[DFT (LDA)] InGaS2 [R3m] (remark: without LO-TO splitting): highest zone-center phonon = 334 cm⁻¹
[DFT-PBEsol] WVIr2 [P4/mmm, tetragonal] (remark: without LO-TO splitting): highest zone-center phonon = 287 cm⁻¹
[PET-OMat-S (machine-learned potential)] Ni7Al [I4/mmm], -1.5% biaxial strain in the (100) plane (remark: without LO-TO splitting): highest zone-center phonon = 341 cm⁻¹
[AM05] Ba2SrAs2 [P-3m1], +1.5% biaxial strain in the (0001) plane (remark: without LO-TO splitting): highest zone-center phonon = 139 cm⁻¹
[DFT-HSE06] Hf5Cu [P4/mmm] (remark: without LO-TO splitting): highest zone-center phonon = 140 cm⁻¹
[PET-OMAD-S (machine-learned potential)] Nb3W5 [I-4m2, tetragonal] (remark: without LO-TO splitting): highest zone-center phonon = 246 cm⁻¹
[optB88-vdW] ordered RbBr0.5I0.5 [R-3m, rhombohedral] (remark: without LO-TO splitting): highest zone-center phonon = 94 cm⁻¹
[DFT (LDA)] YV2Ge2 [I4/mmm, tetragonal] (remark: without LO-TO splitting): highest zone-center phonon = 307 cm⁻¹
[DFT-r2SCAN] ordered Al0.5Ga0.5N [R3m, rhombohedral], +1.6% biaxial strain in (0001), no Poisson relaxation (remark: without LO-TO splitting): highest zone-center phonon = 780 cm⁻¹
[DFT-PBEsol] copper(II) oxide [P4_2/mmc, tetragonal], (100) in-plane biaxial strain of +4.5% (remark: without LO-TO splitting): highest zone-center phonon = 465 cm⁻¹; vs experimental value: unstrained CuO (monoclinic tenorite, C2/c): highest zone-centre phonon = 633.5 cm⁻¹ (powder, in situ Raman)
[PET-OMAD-S (machine-learned potential)] molybdenum diarsenide [C2/m, monoclinic] (remark: without LO-TO splitting): highest zone-center phonon = 295 cm⁻¹
[DFT-HSE06] TaTiSi2C4 [P3m1, trigonal] (remark: without LO-TO splitting): highest zone-center phonon = 851 cm⁻¹
[HSEsol] silicon carbide [P3m1, trigonal], +3% biaxial strain in (11-20), no Poisson relaxation (remark: without LO-TO splitting): highest zone-center phonon = 898 cm⁻¹; vs experimental value: unstrained SiC (3-layer polytype, F-43m): highest zone-centre phonon = 795 cm⁻¹ (Raman)
[SevenNet-l3i5 (machine-learned potential)] NiNbVO6 [P1] (remark: doubtful; without LO-TO splitting): highest zone-center phonon = 886 cm⁻¹
[PET-OMat-S (machine-learned potential)] Al3BN2P2 [Cm, monoclinic] (remark: without LO-TO splitting): highest zone-center phonon = 746 cm⁻¹
[MACE-MPA-0 (machine-learned potential)] K3ScCl6 [R-3, rhombohedral], +2.4% axial strain along [0001] at fixed cross-section (remark: without LO-TO splitting): highest zone-center phonon = 265 cm⁻¹
[DFT-PBEsol] BeMg3TeS3 [R3m, rhombohedral] (remark: without LO-TO splitting): highest zone-center phonon = 477 cm⁻¹
[PET-OMat-S (machine-learned potential)] Zr2AuAs4 [P-4m2, tetragonal], in the Zr2CuAs4 lattice (remark: without LO-TO splitting): highest zone-center phonon = 235 cm⁻¹
[r2SCAN+D3(BJ)] V2MoTe6 [C2/m, monoclinic], -0.75% uniaxial strain parallel to [010] (remark: without LO-TO splitting): highest zone-center phonon = 324 cm⁻¹
[DFT-r2SCAN] BeCdPb2Bi4 [I-4, tetragonal] (remark: without LO-TO splitting): highest zone-center phonon = 414 cm⁻¹
[DFT (LDA)] ordered Sb2Te2Se0.5S0.5 [P2/m, monoclinic] (remark: without LO-TO splitting): highest zone-center phonon = 184 cm⁻¹
[PET-OMat-S (machine-learned potential)] CaSn2Sb [P4/mmm, tetragonal], (001) in-plane biaxial strain of -1.5% (remark: without LO-TO splitting): highest zone-center phonon = 166 cm⁻¹
[DFT-HSE06] Cd2HgZnTe4 [P3m1], +4.5% shear strain between [0001] and [11-20] (remark: without LO-TO splitting): highest zone-center phonon = 177 cm⁻¹
[Stillinger-Weber (force field)] ordered Cd0.2Hg0.4Zn0.4Se [I-4m2, tetragonal], (001) in-plane biaxial strain of -2% (remark: without LO-TO splitting): highest zone-center phonon = 323 cm⁻¹